Formula; Symmetry; System; Theory; Remark; Result; experimental value
cubic BaGd; #221; +2% biaxial strain in (001), no Poisson relaxation; r²SCAN; -; "average electron speed at the Fermi level 3.894 10⁵ m/s; max. atomic spin moment m_s 7.033 Bohr magnetons"; -
tetragonal MgLaInO4; #107; using the MgLaYO4 cell parameters; r²SCAN; -; hole conductivity effective mass (directional harmonic mean) 1.734 m_0; -
hexagonal InGaSe2; #186; -; RPBE+D3; -; average volume per atom 28 Å3/atom; -
monoclinic ScAlIn2N4; #10; ε_biax = +1% in the (001) plane; GGA-PBE; without LO-TO splitting; highest optical phonon frequency at Γ 604 cm-1; -
tetragonal AlCu; #123; -; GGA-PBE; -; average volume per atom 14 Å3/atom; AlCu (C2/m): volume = 14.03 Å³/atom (diffraction)
monoclinic SnGe2O6; #5; ε_biax = -2.4% in the (001) plane; PET-OMat-S (machine-learned potential); -; average volume per atom 15 Å3/atom; -
hexagonal KVSiO4; #173; -; r²SCAN; -; magnetic moment per atom 0.3 μB/atom; -
WMoS4; -; atomically thin sheet; LDA; doubtful: it includes the strain energy of another functional's geometry; ΔE_f -1.1 eV atom⁻¹; -
orthorhombic SrSnSe3; #62; -; GGA-PBE; -; ΔE_f -0.9 eV atom⁻¹; -
trigonal MgZnSbI; #156; -; SevenNet-0 (machine-learned potential); doubtful: it relaxed to a cell whose proportions differ from the given one's by over 8%; average volume per atom 35 Å3/atom; -
orthorhombic Sn2PbSi5; #35; -; LDA; doubtful: it includes the strain energy of another functional's geometry; ΔE_f 0.2 eV atom⁻¹; -
orthorhombic HfVTi2O8; #35; -; LAK; -; magnetic moment per atom 0.1 μB/atom; -